DFT results

We ran HSE06 on VCrNi8 [P4/m] (-1.2% biaxial strain in the (001) plane) and found that its mean density of states in a window of roughly ±0.2 eV centred on E_F is 0.599 states/eV per atom, its strain energy is 2.164 meV/atom and its mean in-plane stress (negative in compression) is -2.634 GPa. We ran HSE06 on Ta3Cu2 [No. 139] and found that its computed energy gap is 0.00 eV. When Sn2HfGeAs4 [No. 8] is calculated with HSE06, the computed energy gap is 0.74 eV. When Nb2MoSi6 [C222] is calculated with r²SCAN (remark: without LO-TO splitting), the maximum zone-center phonon frequency (no LO-TO splitting) is 418 cm^-1. When NiCN2 (nickel carbodiimide) [No. 166] ((0001)-plane biaxial strain: -4.5%) is calculated with r2SCAN+rVV10, the average volume per atom is 9.0 Å³/atom. Experiment gives unstrained NiCN2 (P63/mmc) a volume of 9.98 Å³/atom (293 K, diffraction). We ran LDA (VWN) on Ba4As2HBr [R-3m] and found that its conduction-band effective mass is 0.63 m0. We ran TM on Ta3P5 [No. 63] and found that its mean density of states in a window of roughly ±0.4 eV centred on E_F is 0.538 states/eV per atom. When Pt2Cu5Ni [No. 139] is calculated with r²SCAN (remark: without LO-TO splitting), the maximum zone-center phonon frequency (no LO-TO splitting) is 256 cm^-1.